First-principles data

Compound; Symmetry; Case; Method; Remark; ΔE_f [eV atom⁻¹]; experiment
NaSnFe2F9; C2/c, monoclinic; -; PBE+U; -; -2.71; -
cubic CoSe2; Pa-3; -; DFT-PBE; doubtful: it includes the strain energy of another functional's geometry; -0.26; formation enthalpy = -92.5 kJ/mol (298.15 K, from cell measurements at 343 to 431 K, electrochemical cell)
La2LuAlO6; R-3, rhombohedral; -; DFT-PBE; -; -3.40; -
V2SnPbH2; Pmm2, orthorhombic; -; DFT-r2SCAN; doubtful: it includes the strain energy of another functional's geometry; 0.09; -
HfSnSi2O8; Immm, orthorhombic; -; DFT-PBE; -; -2.39; -
K3Au3Bi2; P-6m2; -; DFT-PBEsol; -; 0.00; -
Ge3Se2Te; Immm, orthorhombic; -; LAK; doubtful: it includes the strain energy of another functional's geometry; 0.09; -
TlO4I; F-43m, cubic; -; DFT-PBEsol; doubtful: it includes the strain energy of another functional's geometry; -0.15; -
ordered Sn0.25Si0.75O2; R3m, rhombohedral; -; SevenNet-l3i5 (machine-learned potential); -; -2.33; -
rhombohedral KNbO3; R3m, rhombohedral; -; DFT-PBE; -; -2.56; KNbO3 (orthorhombic perovskite, Amm2): formation enthalpy = -2.769 eV/atom (powder, 298 K, oxide melt solution calorimetry with thermochemical cycle)
Na4Mn5O12; P-3; -; PBE+U; -; -1.81; -
baddeleyite TiO2; -; -; DFT-PBEsol; -; -3.13; TiO2 (P42/mnm): formation enthalpy = -943.9 kJ/mol (298 K, CODATA review of thermochemical data)
BeZn3Te4; Cm; Cm order with 46% unlike pairs; DFT-PBE; -; -0.43; -
Re2Co4TlGa; R-3m; -; DFT-PBE; not the ground state; 0.36; -
ordered KTa0.5Nb0.5O3; Amm2, orthorhombic; -; DFT-PBEsol; -; -2.70; -
CsPbF3; Amm2, orthorhombic; -; DFT-PBE; -; -2.51; -